Computed values

When a neutral As monovacancy in cubic Ge3As4 (space group #215) (Ge-rich limit, 28-atom supercell) is calculated with PET-OMat-S (machine-learned potential), the ΔEf is 1.4 eV.

When neutral Tl on the Pt site in tetragonal Tl2Pt (space group #140) (Tl-rich limit, 24-atom supercell) is calculated with r²SCAN+SOC (remark: doubtful: it includes the strain energy of another functional's geometry), the ΔEf is 1.0 eV.

We ran DFT-r2SCAN on orthorhombic Zn2MgO3 (space group #36) and found that its calculated energy gap is 2.1 eV. Measurements on Zn2MgO3 (alloy, P63mc) find a band gap of 3.99 eV (film, optical transmission).

We ran DFT-PBE on the (110) facet of tetragonal ZrSiO4 (space group #141) (7.0 Å thin film) (remark: doubtful: it includes the strain energy of another functional's geometry) and found that its surface energy is 1.1 J/m².

When the (100) facet of tetragonal Zn5S4Te (space group #119) (5.9 Å thin film) is calculated with DFT-PBEsol, the mean NN distance is 2.310 Å and the min. internuclear distance is 2.266 Å.

We ran PET-MAD-S 1.6 (machine-learned potential) on Ag2CuAl2 (space group Immm) and found that its VRH shear modulus G is 24.19 GPa, its Young's modulus E in the Hill approximation is 66.93 GPa, its Voigt-Reuss-Hill Poisson ratio ν_VRH is 0.383, its longitudinal sound velocity vl (polycrystalline) is 4.226 km/s, its isotropic aggregate VS is 1.838 km/s and its Debye temperature from elastic constants is 248.1 K.

We ran DFT-PBEsol on a neutral Sb interstitial in In2PSb (space group R3m) (28-atom cell, from the pure elements) and found that its ΔEf is 2.3 eV.

When the (0001) facet of rhombohedral LuOF (space group #166) (18.6 Å thin film) is calculated with DFT-r2SCAN, the surface energy is 1.2 J/m².